First-principles data

Calculations on CuLi₅Se₃ (space group Imm2) with r2SCAN with spin-orbit coupling yield a valley splitting energy at the top of the valence band with the r2SCAN meta-GGA of 0.000 meV.

With a learned potential, on a structure that the potential relaxed and DFT didn't, we obtain for K2Cu2ZnO4 (space group C2/m) a MLIP-relaxed volume (no DFT relaxation) of 16.05 Å³ per atom, a MLIP formation energy (MLIP-relaxed structure, no DFT relaxation) of -1.126 eV atom⁻¹ and an energy relative to competing phases from a machine-learning potential, on a geometry optimized with the potential but not with DFT of 159 meV atom⁻¹.

Calculations on CoFeGeNi (space group Pmn2₁) with r2SCAN meta-GGA yield a shear elastic modulus of 44 GPa and a Young's modulus (Y) of 122 GPa.

Calculations on Br₂Hg₃Te₂ (space group C2) with optB86b-vdW yield a formation energy of -0.3 eV atom⁻¹.

Calculations on Ba₂O₅Tl₂ (space group Ima2) with r2SCAN meta-GGA yield a formation energy of -1.8 eV atom⁻¹.

Calculations on EuGeO₆Ta (space group P312) with the Hubbard-I limit (on PBEsol, with multiplets scaled to measurement) yield an ECT (VB → 4f) of 3.2 eV and a Ln valence from DFT+Hubbard-I of 3.

With r2SCAN meta-GGA, we obtain for GeHTi₂ (space group I4/mcm) a mass per unit volume of 5.63 g/cm³, an energy above the convex hull of competing phases of -22 meV atom⁻¹, an E_coh per atom of 4.59 eV atom⁻¹ and a DOS(EF) of 0.45 per eV per atom.

With r2SCAN+rVV10, we obtain for Cl₆Cs₂LiSc (space group Fm-3m) a mass per unit volume of 3.34 g/cm³, an energy above the convex hull of competing phases of -21 meV atom⁻¹ and an E_coh per atom of 3.99 eV atom⁻¹.